First-principles data

[PET-OMAD-S (machine-learned potential)] TiSiC [I-4m2, #119] (remark: without LO-TO splitting): highest zone-center phonon = 839 cm-1
[DFT (PBEsol)] tungsten aluminum boride MAB phase (remark: without LO-TO splitting): highest zone-center phonon = 750 cm-1
[DFT (PBEsol)] delafossite copper indium oxide [R-3m, #166] (remark: without LO-TO splitting): highest zone-center phonon = 656 cm-1 [lab value: highest zone-centre phonon 678 cm⁻¹ (3-layer polytype, powder, Raman)]
[DFT (PBEsol)] CaNi2Ge2 [I4/mmm, #139] (remark: without LO-TO splitting): highest zone-center phonon = 263 cm-1
[DFT (PBEsol)] rock-salt lithium chloride, +1.2% (001) biaxial strain (remark: without LO-TO splitting): highest zone-center phonon = 230 cm-1 [lab value: LiCl (Fm-3m): highest zone-centre phonon 201 cm⁻¹ (film, far-infrared transmission)]
[DFT-LDA] CdIn2 [Fm-3m] (remark: without LO-TO splitting): highest zone-center phonon = 126 cm-1
[PET-OMAD-S (machine-learned potential)] ordered GaP0.5As0.5 [P-4m2, #115] (remark: without LO-TO splitting): highest zone-center phonon = 351 cm-1
[DFT (PBEsol)] LuTl3 [Pm-3m, #221] (remark: without LO-TO splitting): highest zone-center phonon = 105 cm-1